Simulation summary

| crystal | space group | theory | remark | result | observed |
|---|---|---|---|---|---|
| Mg15TiV4O20 | P21/m | r2SCAN+U | the magnetic order is undecided | largest atomic magnetic moment 2.18 μ_B; lowest energy among non-FM spin configurations, referenced to FM -197 meV per magnetic atom | - |
| Mn$_{3}$Fe$_{2}$Ge$_{2}$Si | No. 8 | r2SCAN meta-GGA | - | largest atomic magnetic moment 3.49 μ_B; magnetization 0.00 T; abs((N_↑ − N_↓)/(N_↑ + N_↓)) at E$_{F}$ 0.00 %; lowest energy among non-FM spin configurations, referenced to FM -28 meV per magnetic atom | - |
| TaMoO$_{5}$ | No. 12 | r2SCAN+U | the magnetic order is undecided | largest atomic magnetic moment 0.46 μ_B; magnetization 0.00 T; lowest energy among non-FM spin configurations, referenced to FM 0.0 meV per magnetic atom | - |
| YCoNi$_{4}$ | No. 65 | r2SCAN meta-GGA | - | largest atomic magnetic moment 1.92 μ_B; magnetization 0.48 T; abs((N_↑ − N_↓)/(N_↑ + N_↓)) at E$_{F}$ 58 %; lowest energy among non-FM spin configurations, referenced to FM 36 meV per magnetic atom | - |
| CoIr$_{2}$ | No. 164 | r2SCAN meta-GGA | - | largest atomic magnetic moment 1.99 μ_B; magnetization 0.00 T; abs((N_↑ − N_↓)/(N_↑ + N_↓)) at E$_{F}$ 0.00 %; lowest energy among non-FM spin configurations, referenced to FM -9 meV per magnetic atom | - |
| Sr$_{5}$Bi$_{3}$ | No. 193 | r2SCAN+rVV10 | the magnetic order is undecided | largest atomic magnetic moment 0.06 μ_B; magnetization 0.04 T; abs((N_↑ − N_↓)/(N_↑ + N_↓)) at E$_{F}$ 27 % | - |
| MnSn$_{3}$O$_{8}$ | No. 14 | r2SCAN+rVV10 | - | largest atomic magnetic moment 2.49 μ_B; magnetization 0.00 T; lowest energy among non-FM spin configurations, referenced to FM -16 meV per magnetic atom | - |
| Co$_{2}$RuO$_{6}$ | No. 148 | r2SCAN+rVV10 | the magnetic order is undecided | largest atomic magnetic moment 1.47 μ_B; magnetization 0.00 T; lowest energy among non-FM spin configurations, referenced to FM -6 meV per magnetic atom | - |
| FeRh2Pd | P4/mmm | r2SCAN meta-GGA | - | largest atomic magnetic moment 3.42 μ_B; magnetization 0.95 T; abs((N_↑ − N_↓)/(N_↑ + N_↓)) at E$_{F}$ 14 %; lowest energy among non-FM spin configurations, referenced to FM 73.5 meV per magnetic atom | - |
| Rb$_{2}$VSe$_{3}$ | No. 12 | r2SCAN+rVV10 | - | largest atomic magnetic moment 0.49 μ_B; magnetization 0.00 T; lowest energy among non-FM spin configurations, referenced to FM -91 meV per magnetic atom | - |
| Ni3Pt7Si | Cmcm | r2SCAN meta-GGA | the magnetic order is undecided | largest atomic magnetic moment 1.08 μ_B; magnetization 0.00 T; abs((N_↑ − N_↓)/(N_↑ + N_↓)) at E$_{F}$ 0.00 %; lowest energy among non-FM spin configurations, referenced to FM -2 meV per magnetic atom | - |
| Ni$_{2}$InRuO$_{6}$ | No. 146 | r2SCAN meta-GGA | - | largest atomic magnetic moment 1.50 μ_B; magnetization 0.11 T | - |
| FePd$_{5}$Pt$_{4}$Cu$_{2}$ | No. 123 | r2SCAN meta-GGA | - | largest atomic magnetic moment 3.55 μ_B; magnetization 0.00 T; abs((N_↑ − N_↓)/(N_↑ + N_↓)) at E$_{F}$ 0.00 %; lowest energy among non-FM spin configurations, referenced to FM -15 meV per magnetic atom | - |
| BaRuO$_{3}$ | No. 31 | r2SCANh | - | largest atomic magnetic moment 0.80 μ_B; magnetization 0.00 T | BaRuO3 (3C cubic perovskite, Pm-3m): saturation moment per atom 0.16 μB |
| ZrFeSi | No. 62 | r2SCAN meta-GGA | - | largest atomic magnetic moment 2.35 μ_B; magnetization 0.51 T; abs((N_↑ − N_↓)/(N_↑ + N_↓)) at E$_{F}$ 44 %; lowest energy among non-FM spin configurations, referenced to FM 26 meV per magnetic atom | - |
| TiTa$_{6}$V$_{12}$WS$_{38}$ | No. 147 | r2SCAN meta-GGA | - | largest atomic magnetic moment 1.42 μ_B; magnetization 0.19 T; abs((N_↑ − N_↓)/(N_↑ + N_↓)) at E$_{F}$ 100 % | - |